Simulation summary

| compound | symmetry | case | experiment | method | result |
|---|---|---|---|---|---|
| Ti3In | Pm-3n | - | - | DFT-r2SCAN | lattice parameter along the a axis 5.234 Å |
| Sc2Pd9Te | P4/mmm | Pt substituting for Pd (site 4 of 4), 11.1% Pt | - | DFT-r2SCAN | lattice parameter along the a axis 3.983 Å; unit-cell edge length c 12.13 Å; average of the 12 shortest interatomic distances from the doping site 2.846 Å; change in average atomic volume 0.153 % |
| BaZn2Si2 | I4/mmm | - | a = 4.5, c = 10.2 Å | DFT-r2SCAN | lattice parameter along the a axis 4.495 Å; unit-cell edge length c 10.11 Å |
| Ti3Co5Al2 | P4/mmm | - | - | DFT-PBEsol | lattice parameter along the a axis 2.912 Å; unit-cell edge length c 14.38 Å; D_calc 6.705 g/cc; nearest-neighbor distance averaged over all atoms 2.504 Å; shortest interatomic distance d_min 2.488 Å |
| KCuS | Pnma | - | - | DFT-HSE06 | lattice parameter along the a axis 10.75 Å; cell length b 5.373 Å; unit-cell edge length c 6.296 Å; D_calc 2.460 g/cc; nearest-neighbor distance averaged over all atoms 2.497 Å; shortest interatomic distance d_min 2.157 Å |
| Ca2Au4Zn3Sn | P-4m2 | - | - | DFT-r2SCAN | lattice parameter along the a axis 4.325 Å; unit-cell edge length c 11.17 Å |
| Ti4O5 | I4/m | vanadium replacing Ti, sublattice concentration 1/16 | - | DFT-r2SCAN | lattice parameter along the a axis 6.625 Å; unit-cell edge length c 4.120 Å; average of the 6 shortest interatomic distances from the doping site 2.082 Å; change in average atomic volume 0.311 % |
| TiRh2Ni | P4/mmm | - | - | DFT-r2SCAN | lattice parameter along the a axis 3.830 Å; unit-cell edge length c 3.594 Å; D_calc 9.840 g/cc; nearest-neighbor distance averaged over all atoms 2.626 Å; avg. distance from Ni to its 12 NNs 2.653 Å |